r2SCAN meta-GGA predicts that tetragonal Cs2SnCl4I2 (space group I4/mmm) has a hole mass (harmonic mean over directions) of 1.223 m_e and a highest zone-centre vibration of the computed cell of 279.4 cm⁻¹.
TASK predicts that Cs3FI2 (space group P-3m1) (remark: doubtful) has a hole mass (harmonic mean over directions) of 2.106 m_e.
DFT (PBEsol) gives orthorhombic Ti4Zr4BiSb3 (space group Amm2) a density of states within about 0.4 eV of the Fermi level of 0.933 states/eV per atom and a highest zone-centre vibration of the computed cell of 264.6 cm⁻¹.
r²SCAN+D3(BJ) predicts that monoclinic BiSbTe3 (space group C2/m) has a mean distance from Sb to its 6 nearest neighbours of 3.091 Å and a mean distance from Bi to its 6 nearest neighbours of 3.141 Å.
rVV10 predicts that triclinic SnZr2Se3S3 (space group P1) (remark: without LO-TO splitting) has a top optical phonon of 307 cm-1.
LAK gives rhombohedral ScLiSSe (space group R3m) an energy of formation of -1.86 eV/atom.
r²SCAN+SOC predicts that orthorhombic Cs3Au2I (space group Immm) (remark: doubtful) has a hole mass (harmonic mean over directions) of 1.273 m_e.
PET-MAD-S 1.6 (machine-learned potential) gives tetragonal LaAgTe (space group P4/nmm) (-0.75% axial strain in the [100] direction) (remark: without LO-TO splitting) a top optical phonon of 135 cm-1.
N12 gives orthorhombic SrZnInSi2 (space group Imm2) an energy of formation of -0.12 eV/atom.
HSE06 hybrid DFT predicts that L12 ZrAl3 (at a pressure of 3 GPa) (remark: without LO-TO splitting) has a top optical phonon of 345 cm-1.
r²SCAN+D3(BJ) gives ZrS3 (space group P21/m) (-2.4% biaxial strain in the (001) plane) a longest distance from Zr to its first shell of neighbours of 2.672 Å and a strain normal to the (001) plane of 1.389 %.
PBEsol+SOC predicts that HfFe2Pd9 (space group P-3m1) (remark: not the ground state) has a density of states within about 0.4 eV of the Fermi level of 0.896 states/eV per atom, a largest spin moment on one atom of 3.340 μB and a largest orbital moment on one atom, in size of 0.078 μB.
SevenNet-l3i5 (machine-learned potential) predicts that TaW5 (space group Cmmm) (-1.2% uniaxial strain along [001]) has an energy relative to the unstrained cell of 1.678 meV/atom and a uniaxial stress, positive in tension of -2.746 GPa.
PET-MAD-S 1.6 (machine-learned potential) gives LiGaTe2 (space group R-3m) a shear modulus (Hill average) of 20.30 GPa, a Young's modulus (Hill average) of 51.27 GPa, an elastic constant C11 of 63.81 GPa, an elastic constant C12 of 34.29 GPa, an elastic constant C13 of 17.27 GPa and an elastic constant C33 of 61.07 GPa.
DFT (PBEsol) predicts that ScAl5N6 (space group P-4m2) has a mean electron mass of 0.50 m_e.
HSE06 hybrid DFT predicts that orthorhombic YAlO3 (space group Imma) has a calculated band gap of 5.98 eV.
SevenNet-l3i5 (machine-learned potential) predicts that ThOsH6 (space group R-3m) has an elastic constant C11 of 166.5 GPa, an elastic constant C12 of 125.5 GPa, an elastic constant C13 of 72.30 GPa, an elastic constant C33 of 116.5 GPa and an elastic constant C44 of -0.12 GPa.
As measured, MnTe (P63/mmc) has a volume of 26.62 Å³/atom (diffraction). DFT (PBEsol) predicts that MnTe (space group Cmc21) has a volume of 29.0 Å³/atom.
optB88-vdW gives monoclinic ZrTiHfS6 (space group Cm) a calculated smallest direct gap of 0.433 eV.
MACE-MPA-0 (machine-learned potential) gives MgLaNO (space group P4/mmm) an elastic constant C44 of 57.32 GPa, a Poisson's ratio (Hill average) of 0.255, a longitudinal speed of sound in a polycrystal of 5.776 km/s, a transverse speed of sound in a polycrystal of 3.314 km/s and an elastic Debye temperature of 444.1 K.
PET-OMAD-S (machine-learned potential) predicts that TiPdGe (space group P63/mmc) has an energy of formation of -0.70 eV/atom.
r2SCAN meta-GGA predicts that tetragonal Ca4SSe2Te (space group P-4m2) has an energy of formation of -1.96 eV/atom.
MACE-MPA-0 (machine-learned potential) predicts that hexagonal Y2AgAuTe (space group P-6m2) has a shear modulus (Hill average) of 21.55 GPa, a Young's modulus (Hill average) of 58.10 GPa, an elastic constant C11 of 108.9 GPa, an elastic constant C12 of 69.32 GPa, an elastic constant C13 of 36.08 GPa and an elastic constant C33 of 87.44 GPa.
G0W0+BSE predicts that rhombohedral CaMnF6 (space group R-3m) has a binding energy of the lowest direct exciton of 4.538 eV, an energy of the lowest bright exciton of 6.223 eV and a refractive index at 589 nm with excitons of 1.585.